Computed values

| Crystal | Space group | Case | Theory | Remark | Result | experiment |
|---|---|---|---|---|---|---|
| CuSbF<sub>6</sub> | Fm-3m | - | SCAN | - | calculated E<sub>g</sub> 0.00 eV | - |
| W<sub>2</sub>Co<sub>3</sub>Al intermetallic | P4/mmm | - | HSE06 hybrid DFT | - | DOS within ~0.2 eV of E<sub>F</sub> 0.210 states/eV per atom | - |
| NiAuPd<sub>3</sub>Al intermetallic | P-6m2 | - | PBEsol+SOC | - | DOS within ~0.2 eV of E<sub>F</sub> 0.524 states/eV per atom | - |
| VMnFeSn intermetallic | F-43m | - | HSE06 hybrid DFT | doubtful | calculated E<sub>g</sub> 0.94 eV | - |
| CuLiMgGeSTe<sub>3</sub> | P1 | - | DFT (PBEsol) | - | cell volume per atom 26.3 Å³/atom | - |
| Ag3Co5 | Pmm2 | - | r2SCAN meta-GGA | - | net magnetic moment μ 1.17 μB per atom | - |
| hafnium titanium silicide (HfTi<sub>2</sub>Si<sub>3</sub>) | C2 | - | SCAN | - | DOS within ~0.4 eV of E<sub>F</sub> 0.394 states/eV per atom | - |
| chalcopyrite CdSnP2 | I-42d | +3% biaxial strain in the (001) plane | HSEsol | - | calculated E<sub>g</sub>^dir 0.837 eV | unstrained CdSnP2 (I-42d): band gap = 1.17 eV |